{"formula": "Zr6Ge2N", "sg": "P-31m", "case": "+1% biaxial strain in the (11-20) plane", "xc": "PBEsol", "V/N [Å3/atom]": 20.0}
{"formula": "Ti2Ir2Co2CdGa", "sg": "P-4m2", "xc": "r²SCAN", "remark": "doubtful: the run may have ended in a false, metastable or unconverged electronic or spin state", "V/N [Å3/atom]": 13.9}
{"formula": "Al3B4N7", "sg": "R3m", "case": "ε_[11-20] = +0.5%, uniaxial", "xc": "PBEsol", "V/N [Å3/atom]": 7.9}
{"formula": "Ti6CoPd", "sg": "Pm-3", "xc": "HSE12s", "V/N [Å3/atom]": 15.2}
{"formula": "Sc3S", "sg": "Cmcm", "xc": "r²SCAN", "V/N [Å3/atom]": 20.1}
{"formula": "NpPt2Ge2", "sg": "I4/mmm", "xc": "MACE-MPA-0 (machine-learned potential)", "remark": "not the ground state", "V/N [Å3/atom]": 18.6}
{"formula": "La3CdO", "sg": "Pm-3m", "xc": "PBEsol", "V/N [Å3/atom]": 25.1}
{"formula": "Ag2CdGeSSe3", "sg": "Aem2", "xc": "PET-OMAD-S (machine-learned potential)", "V/N [Å3/atom]": 24.8}
{"formula": "MgIr2Al2", "sg": "Pmmn", "xc": "r²SCAN", "V/N [Å3/atom]": 16.0}
{"formula": "VCo2Pt", "sg": "P4/mmm", "xc": "r2SCAN-L", "remark": "doubtful", "V/N [Å3/atom]": 12.4}
{"formula": "Ag3RuF7", "sg": "Cm", "xc": "SevenNet-0 (machine-learned potential)", "V/N [Å3/atom]": 15.7}
{"formula": "Nb3Si2", "sg": "P4/mbm", "xc": "r²SCAN", "V/N [Å3/atom]": 15.8}
{"formula": "CaMgO4", "sg": "P2_1/c", "xc": "MACE-MPA-0 (machine-learned potential)", "V/N [Å3/atom]": 11.6}
{"formula": "ZrOs2Sn", "sg": "Fm-3m", "xc": "LDA", "V/N [Å3/atom]": 16.5}
{"formula": "iron trigallide (FeGa3)", "sg": "P4_2/mnm", "measured": "volume = 16.07 Å³/atom (diffraction)", "xc": "PET-OMat-S (machine-learned potential)", "V/N [Å3/atom]": 16.1}
{"formula": "V2Sn2S5Se3", "sg": "Pm", "xc": "rev-vdW-DF2", "V/N [Å3/atom]": 21.4}
{"formula": "bcc argon", "sg": "Im-3m", "xc": "PET-OMAD-S+D3(BJ) (machine-learned potential)", "V/N [Å3/atom]": 37.8}
{"formula": "zinc carbodiimide (ZnCN2)", "sg": "R-3m", "case": "ε_[1-100] = -1%, uniaxial", "measured": "unstrained ZnCN2 (I-42d): volume = 13.16 Å³/atom (293 K, diffraction)", "xc": "r2SCAN+rVV10", "V/N [Å3/atom]": 10.5}
{"formula": "Co2AlSi2", "sg": "P-3m1", "xc": "MS0", "V/N [Å3/atom]": 12.0}
{"formula": "Cd2Hg3Se2TeS2", "sg": "Pm", "case": "at 3 GPa", "xc": "SOGGA", "V/N [Å3/atom]": 26.4}
{"formula": "AgCu", "sg": "P4/mmm", "xc": "SevenNet-l3i5 (machine-learned potential)", "V/N [Å3/atom]": 15.0}
{"formula": "Pt3CuGe6", "sg": "R-3m", "xc": "r²SCAN", "V/N [Å3/atom]": 17.5}
{"formula": "NbRu2Zn", "sg": "Fm-3m", "xc": "PBEsol", "V/N [Å3/atom]": 14.3}
{"formula": "Hf4ZrSe8Te2", "sg": "P3m1", "case": "at 2 GPa", "xc": "rev-vdW-DF2", "V/N [Å3/atom]": 24.6}